DFT results

- Ta5Al3 (I4/mcm): r²SCAN average volume per atom 17.0 Å3/atom
- tetragonal SiS2, at 3 gigapascals: MS1 average volume per atom 21.0 Å3/atom [experimental value: SiS2 (I-42d) at ambient pressure: volume = 21.34 Å³/atom (diffraction)]
- Al5AgSeS7 (R3m): r²SCAN average volume per atom 18.9 Å3/atom
- Hf3ZrC2Te2 (P3m1, trigonal): HSE06 average volume per atom 17.6 Å3/atom
- NbWGe2Si2 (C2/m, monoclinic), at 5 gigapascals: PET-OMAD-S (machine-learned potential) average volume per atom 14.2 Å3/atom
- RhCoNi2Pt2 (Cm): MACE-MPA-0 (machine-learned potential) average volume per atom 13.4 Å3/atom
- Rh2CoAl3 (P4/mmm, tetragonal): PBEsol average volume per atom 12.5 Å3/atom
- NbMo2Se2Te4 (P3m1, trigonal): rVV10 average volume per atom 26.0 Å3/atom
- Mn4NiC2As (P-6m2, hexagonal), +0.8% (11-20) biaxial strain: MACE-MPA-0 (machine-learned potential) average volume per atom 10.9 Å3/atom
- Nb2BiS6 (C2/m, monoclinic), -1% (001) biaxial strain: PBEsol average volume per atom 22.3 Å3/atom
- As2O3 (R3m), -3% uniaxial strain along [1-100]: HSE06+D3 average volume per atom 18.3 Å3/atom [experimental value: unstrained As2O3 (P21/c): volume = 15.30 Å³/atom (diffraction)]
- Ni3O8 (R-3, rhombohedral): PBEsol average volume per atom 9.0 Å3/atom
- GeF4 (I-43m, cubic), at 3 gigapascals: LDA average volume per atom 12.2 Å3/atom [experimental value: GeF4 (I-43m) at ambient pressure: volume = 16.50 Å³/atom (diffraction)]
- K2TeBr4I2 (C2/m, monoclinic), -1% (010) biaxial strain: r²SCAN average volume per atom 37.5 Å3/atom
- NaIn2LaP2 (P-3m1): r²SCAN average volume per atom 23.1 Å3/atom
- Ba3Sr2V5O14 (P1, triclinic): PBE+U average volume per atom 14.6 Å3/atom